BaSr$_{2}$Au$_{2}$ (space group P4/mbm, tetragonal) / r²SCAN / formation enthalpy -0.64 eV atom⁻¹
C8H24Cl4N2Pd (space group P42/mnm) / r2SCAN+rVV10 / formation enthalpy -0.30 eV atom⁻¹
La$_{2}$Au$_{2}$Al$_{3}$ (space group C2/m, monoclinic) / r²SCAN / formation enthalpy -0.69 eV atom⁻¹
Rb$_{2}$KHg$_{2}$F$_{7}$ (space group I4/mmm, tetragonal) / r²SCAN / formation enthalpy -2.27 eV atom⁻¹
FeGa3 (space group P42/mnm) / r²SCAN / formation enthalpy -0.10 eV atom⁻¹ [expt.: formation enthalpy = -99.2 kJ/mol (powder, 298 K, direct synthesis calorimetry)]
Ba$_{2}$GdPuO$_{6}$ (space group Fm$\bar{3}$m, cubic) / r2SCAN+U / formation enthalpy -3.34 eV atom⁻¹
Tl$_{3}$MnAl$_{2}$Te$_{6}$ (space group C2/m, monoclinic) / r2SCAN+rVV10 / formation enthalpy -0.43 eV atom⁻¹
ZrAu$_{4}$Ga$_{2}$ (space group R$\bar{3}$m, rhombohedral) / r²SCAN / formation enthalpy -0.33 eV atom⁻¹
Sr3Pt4As4 (space group Immm) / r²SCAN / formation enthalpy -0.98 eV atom⁻¹
YSc$_{2}$Ir (space group Cmcm, orthorhombic) / r²SCAN / formation enthalpy -0.61 eV atom⁻¹
ScAsO$_{4}$·H$_{2}$O (space group P$\bar{1}$, triclinic) / r²SCAN / formation enthalpy -2.00 eV atom⁻¹
ZnPtTeO$_{6}$ (space group P4$_{2}$nm, tetragonal) / r²SCAN / formation enthalpy -1.05 eV atom⁻¹
BaSb$_{2}$S$_{4}$ (space group Cc, monoclinic) / r2SCAN+rVV10 / formation enthalpy -0.93 eV atom⁻¹
Co$_{4}$Pt$_{5}$ (space group I4/mmm, tetragonal) / r²SCAN / formation enthalpy -0.10 eV atom⁻¹
Sc$_{2}$Ru$_{2}$C$_{3}$ (space group C2/m, monoclinic) / r²SCAN / formation enthalpy -0.39 eV atom⁻¹
V$_{12}$Sn$_{3}$As (space group Pmmm, orthorhombic) / r²SCAN / formation enthalpy -0.21 eV atom⁻¹
TlGaI$_{4}$ (space group P2$_{1}$/c, monoclinic) / r2SCAN+rVV10 / formation enthalpy -0.65 eV atom⁻¹
K$_{3}$PaV$_{2}$Se$_{6}$ (space group C2/m, monoclinic) / r2SCAN+rVV10 / formation enthalpy -1.43 eV atom⁻¹
TlZn$_{2}$NpBr$_{8}$ (space group R$\bar{3}$, rhombohedral) / r2SCAN+rVV10 / formation enthalpy -1.25 eV atom⁻¹
Li8Mn2Pa2O11 (space group P1) / r2SCAN+U / formation enthalpy -2.64 eV atom⁻¹
Ba$_{12}$Au$_{6}$Zn (space group Im$\bar{3}$, cubic) / r²SCAN / formation enthalpy -0.50 eV atom⁻¹
Rb4Sm3BiSe8 (space group R-3m) / r2SCAN+rVV10 / formation enthalpy -1.75 eV atom⁻¹
Mn$_{3}$SnO$_{8}$ (space group P6$_{3}$mc, hexagonal) / r2SCAN+U / formation enthalpy -1.81 eV atom⁻¹
hexagonal P₄Ru₆U (space group P-6m2) / r²SCAN / formation enthalpy -0.76 eV atom⁻¹